Compound	Symmetry	System	Theory	Remark	Result	observed
Pt$_2$VS$_6$	-	atomically thin sheet, at the lattice parameters of VPt$_2$Se$_6$	DFT-PBE	-	density of states within about 0.2 eV of the Fermi level 0.447 states/eV per atom; spin polarisation near the Fermi level 98.92 %; largest spin moment on one atom 1.087 μB	-
Mg2LaTaO6	R-3	-1% biaxial strain in the (0001) plane	MACE-MPA-0 (machine-learned potential)	-	energy relative to the unstrained cell 2.670 meV/atom; mean in-plane stress, positive in tension -3.285 GPa	-
Ga$_3$InSb$_4$	P3m1	-	MACE-MPA-0 (machine-learned potential)	-	volume 31 Å³/atom	-
MnTiSr$_2$O$_6$	Fm$\bar{3}$m	+1.2% (001) biaxial strain	DFT (LDA)	-	calculated band gap 0.4 eV	-
AlCuTa	Amm2	under 4 GPa	DFT-r2SCAN	-	density of states within about 0.4 eV of the Fermi level 0.514 states/eV per atom	-
ZnMgO$_2$	R3m	ε$_{biax}$ = +2% in the (10$\bar{1}$0) plane, all other strains zero	DFT-PBE	without LO-TO splitting	top optical phonon 500 cm-1	-
Mg5SSe3Te	Imm2	-	PET-OMat-S (machine-learned potential)	-	energy of formation -1.2 eV/atom	-
VW$_4$N$_5$	I4/m	-	DFT-PBEsol	-	net moment 0.2 μB/atom	-
SnGe$_3$S$_4$	Pm	-	HSE03	-	calculated band gap 1.3 eV	Ge0.75Sn0.25S (Pnma): band gap = 1.4 eV (nanostructure, diffuse reflectance)
Ga2SeS	R3m	at 3 GPa	PBE+D3(BJ)	-	lattice constant a 3.638 Å; lattice constant c 22.42 Å; density 4.854 g/cm³; mean distance to the nearest neighbour 2.392 Å; shortest distance from Ga to its first shell of neighbours 2.357 Å; longest distance from Ga to its first shell of neighbours 2.434 Å	-
cubic Rh$_2$CuO$_4$	-	+0.5% (001) biaxial strain	DFT-PBEsol	-	density 7.172 g/cm³; mean distance to the nearest neighbour 2.016 Å; shortest distance from Cu to its first shell of neighbours 2.007 Å; longest distance from Cu to its first shell of neighbours 2.007 Å; strain normal to the (001) plane -0.896 %	-
beta-gallium selenide	-	-	DFT (LDA)	-	elastic constant C33 43.28 GPa; elastic constant C44 11.44 GPa; Poisson's ratio (Hill average) 0.254	-
TaPb$_2$LaO$_6$	C2/m	ε$_{biax}$ = +2.4% in the (001) plane, all other strains zero	DFT-PBE	-	hole mass (harmonic mean over directions) 0.954 m_e	-
Ni$_3$Pd$_2$Fe	P4mm	-	vdW-DF	-	density of states within about 0.2 eV of the Fermi level 1.330 states/eV per atom; spin polarisation near the Fermi level -72.93 %; largest spin moment on one atom 2.823 μB	-
cesium hexabromoplatinate(IV)	Fm-3m, cubic	on the lattice of Cs2PtCl6	DFT-PBEsol	-	mean distance to the nearest neighbour 2.722 Å; mean distance from the Br site to its first shell of neighbours 2.469 Å	-
Sr$_6$Li$_2$SbAsO$_{12}$	R$\bar{3}$	-0.8% (11$\bar{2}$0) biaxial strain	DFT-PBEsol	-	mean electron mass 0.44 m_e	-
MnNi	R$\bar{3}$m	+3% (0001) biaxial strain	PW91	-	density of states within about 0.2 eV of the Fermi level 1.685 states/eV per atom; mean Fermi velocity 2.751 10⁵ m/s	-
Ge$_2$Si	Fm$\bar{3}$m	-	PET-OMat-S (machine-learned potential)	-	energy of formation 0.4 eV/atom	-
SnSe2	-	sheet, +3% biaxial strain in its plane	DFT-r2SCAN	-	energy relative to the unstrained cell 18.57 meV/atom; mean in-plane stress, positive in tension 2.204 N/m	-
MoW$_3$Se$_4$Te$_4$	Pm	+1.2% shear, axes [001] and [010]	r²SCAN+rVV10	-	calculated band gap 0.0 eV	-
corundum-type titanium(III) oxide	R$\bar{3}$c	-1% (10$\bar{1}$0) biaxial strain	DFT-PBE	doubtful	density of states within about 0.2 eV of the Fermi level 0.399 states/eV per atom	-
beta-Sn3N4	P63/m	-1.5% uniaxial strain along [0001]	DFT-r2SCAN	-	energy relative to the unstrained cell 2.656 meV/atom; uniaxial stress, positive in tension -3.495 GPa	-
Nb$_2$TaC$_3$	P$\bar{3}$m1	ε$_{biax}$ = +1.6% in the (0001) plane, all other strains zero	DFT-PBE	-	density of states within about 0.2 eV of the Fermi level 0.359 states/eV per atom; energy relative to the unstrained cell 11.67 meV/atom; mean in-plane stress, positive in tension 10.90 GPa	-
NbSi$_2$CGe$_2$	P3m1	-	DFT-PBEsol	-	energy of formation 0.2 eV/atom	-